DFT results

crystal, space group, system, measured, theory, formation energy [eV/atom]
Pd5InSe2, I4/mmm, -, -, r²SCAN, -0.4
B2 YMg, Pm-3m, -, formation enthalpy = -25.2 kJ/mol (powder), r²SCAN, -0.1
AgGaSe2, P-4m2, -, "AgGaSe2 (I-42d): formation enthalpy = -239.4 kJ/mol (298 K, EMF)", HSE06+D3, -0.5
V3GaN, "Cmcm, orthorhombic", -, -, r²SCAN, -0.8
SrMgP3O2N5, P21/c, -, -, r²SCAN, -1.6
U2Co3Si, "P6_3/mmc, hexagonal", -, -, r²SCAN, -0.4
ScRuSn, "I4/mmm, tetragonal", -, -, r²SCAN, -0.7
Al5C3N, P63mc, -, -, HSE06, -0.4
ErZn12, "I4/mmm, tetragonal", -, -, r²SCAN, -0.2
La4Ti9Si4O30, "C2/m, monoclinic", -, -, r²SCAN, -3.4
BiSc6Se4, "Cmcm, orthorhombic", -, -, r²SCAN, -1.5
Bi2OSe2, "R-3m, rhombohedral", -, -, HSE06+D3, -0.5
Hf3Ni3Sb4, "I-43d, cubic", -, -, PBEsol, -0.6
Ga2SnTe, "I-42d, tetragonal", -, -, r²SCAN+rVV10, -0.2
CaPdCu, "Pnma, orthorhombic", -, -, r²SCAN, -0.4
ZrSi2O6, C2/c, -, -, HSE06, -3.1
Hf2AgCd, P4mm, -, -, r²SCAN, -0.1
(NH4)2NaInF6, "Fm-3m, cubic", -, -, r²SCAN, -1.6
La12Sn5Se28, "P1, triclinic", -, -, r²SCAN+rVV10, -1.7
Tm2V3Ge4, "P2_1/c, monoclinic", -, -, r²SCAN, -0.7
Sc2Ni2In, P4/mbm, -, -, PBEsol, -0.6
Ta2W3, "I4/mmm, tetragonal", -, -, r²SCAN, -0.1
Sc5SbAs2, "Pnma, orthorhombic", NSP calculation, -, r²SCAN+rVV10, -1.1
ScV2O6, "Cm, monoclinic", -, -, r²SCAN+U, -2.8
Mn3FeGe2, Amm2, -, -, r²SCAN+rVV10, -0.1
Ca7Tl3N2, "Cmmm, orthorhombic", -, -, r²SCAN, -0.8
aluminum antimonate, "C2/m, monoclinic", -, -, r²SCAN, -2.2
Sr4ZrTi3O12, "Pmmm, orthorhombic", -, -, HSE06, -3.3
K2Mg2O3, "P2_1/c, monoclinic", -, -, r²SCAN, -2.2
HfTaRe2, "Fm-3m, cubic", -, -, r²SCAN, -0.4
FeBe8Ge3Si4P16, "I-4, tetragonal", -, -, HSEsol, -0.3
Nb3WSe8, "Cm, monoclinic", -, -, r²SCAN+rVV10, -0.9